Computed values

Calculations on ScCuPb in P-62m (-0.8% biaxial strain in the (10-10) plane) with DFT (r2SCAN) yield a lattice constant c of 4.343 angstrom, a calculated density of 8.837 g/cm3, an average nearest-neighbor distance of 2.783 angstrom, a shortest Pb–neighbor distance in the first coordination shell of 2.692 angstrom, a distance from Pb to its farthest first-shell neighbor of 2.968 angstrom and a perpendicular strain ε_⊥ along the (10-10) normal of 0.739 %.

Calculations on Mg2GaAl3O8 in R3m (+1.2% biaxial strain in the (10-10) plane) with hybrid DFT (HSE06) yield a lattice constant c of 14.32 angstrom, a calculated density of 4.000 g/cm3, an average nearest-neighbor distance of 1.892 angstrom, a shortest Mg–neighbor distance in the first coordination shell of 1.925 angstrom, a distance from Mg to its farthest first-shell neighbor of 2.057 angstrom and a perpendicular strain ε_⊥ along the (10-10) normal of -0.769 %.

With DFT (r2SCAN), we obtain for AgCuHgGeTe4 in I-4 (+1.6% uniaxial strain along [110]) a lattice constant c of 12.02 angstrom, a calculated density of 6.494 g/cm3, an average nearest-neighbor distance of 2.637 angstrom, a shortest Cu–neighbor distance in the first coordination shell of 2.562 angstrom, a distance from Cu to its farthest first-shell neighbor of 2.564 angstrom and an average strain perpendicular to the loading direction of -0.556 %.

Calculations on chalcopyrite AgGaS2 in I-42d (+2.4% biaxial strain in the (100) plane) with DFT (r2SCAN) yield a lattice constant c of 10.65 angstrom, a calculated density of 4.601 g/cm3, an average nearest-neighbor distance of 2.362 angstrom, a shortest S–neighbor distance in the first coordination shell of 2.295 angstrom, a distance from S to its farthest first-shell neighbor of 2.572 angstrom and a perpendicular strain ε_⊥ along the (100) normal of -3.221 %. Experiment gives unstrained AgGaS2 (I-42d) c = 10.304 Å. Experiment gives unstrained AgGaS2 (chalcopyrite, I-42d) a density of 4.72 g/cm³ (X-ray).

With DFT (r2SCAN), we obtain for hexagonal delafossite YCuO2 (+1.2% biaxial strain in the (10-10) plane) a lattice constant c of 11.50 angstrom, a calculated density of 4.923 g/cm3, an average nearest-neighbor distance of 1.943 angstrom, a shortest Cu–neighbor distance in the first coordination shell of 1.831 angstrom, a distance from Cu to its farthest first-shell neighbor of 1.831 angstrom and a perpendicular strain ε_⊥ along the (10-10) normal of -1.015 %. In experiments on unstrained YCuO2 (P63/mmc), a = 3.522, c = 11.42 Å (powder).

Calculations on V2MoO8 in Cmm2 with DFT (r2SCAN) (remark: doubtful) yield a lattice constant c of 4.074 angstrom and a shortest Mo–neighbor distance in the first coordination shell of 1.701 angstrom. When V2MoO8 (Cmm2) is measured, a = 3.62, b = 19.4, c = 4.13 Å (diffraction, on the paper's own axes).

Calculations on TiNb2S2Se4 in P3m1 with r²SCAN+D3(BJ) (remark: doubtful: two programs disagree under rev-vdW-DF2) yield a lattice constant c of 19.30 angstrom.

With DFT (r2SCAN), we obtain for TiMo5Ir2 in P-4m2 (+4.5% uniaxial strain along [100]) a lattice constant c of 4.897 angstrom, a calculated density of 12.03 g/cm3, an average nearest-neighbor distance of 2.548 angstrom, a shortest Mo–neighbor distance in the first coordination shell of 2.434 angstrom, a distance from Mo to its farthest first-shell neighbor of 3.141 angstrom and an average strain perpendicular to the loading direction of -1.004 %.

Calculations on Al2NP in R3m (-0.8% biaxial strain in the (10-10) plane) with r²SCAN+D3(BJ) yield a lattice constant c of 17.16 angstrom, a calculated density of 2.805 g/cm3, an average nearest-neighbor distance of 2.009 angstrom, a shortest N–neighbor distance in the first coordination shell of 1.882 angstrom, a distance from N to its farthest first-shell neighbor of 2.063 angstrom and a perpendicular strain ε_⊥ along the (10-10) normal of 0.542 %.

Calculations on α-cristobalite GeO2 (+0.8% biaxial strain in the (100) plane) with hybrid DFT (HSE06) yield a lattice constant c of 7.276 angstrom, a calculated density of 3.655 g/cm3, an average nearest-neighbor distance of 1.736 angstrom, a shortest Ge–neighbor distance in the first coordination shell of 1.736 angstrom, a distance from Ge to its farthest first-shell neighbor of 1.739 angstrom and a perpendicular strain ε_⊥ along the (100) normal of -0.176 %. Measurements on unstrained GeO2 (phase not stated) find a density of 4.25 g/cm³. Measurements on unstrained GeO2 (α-cristobalite type, P41212) find a = 4.99, c = 7.06 Å.

With hybrid DFT (HSE06), we obtain for Cd6S2SeTe3 in P3m1 (-2.4% biaxial strain in the (10-10) plane) a lattice constant c of 21.25 angstrom, a calculated density of 5.526 g/cm3, an average nearest-neighbor distance of 2.642 angstrom, a shortest Te–neighbor distance in the first coordination shell of 2.766 angstrom, a distance from Te to its farthest first-shell neighbor of 2.803 angstrom and a perpendicular strain ε_⊥ along the (10-10) normal of 2.463 %.

With hybrid DFT (HSE06), we obtain for rhombohedral perovskite KNbO3 (-4.5% biaxial strain in the (11-20) plane) a lattice constant c of 6.669 angstrom, a calculated density of 4.899 g/cm3, an average nearest-neighbor distance of 2.020 angstrom, a shortest Nb–neighbor distance in the first coordination shell of 1.863 angstrom, a distance from Nb to its farthest first-shell neighbor of 2.135 angstrom and a perpendicular strain ε_⊥ along the (11-20) normal of 3.186 %. Measurements on unstrained KNbO3 (perovskite type) find a density of 4.62 g/cm³ (X-ray cell volume).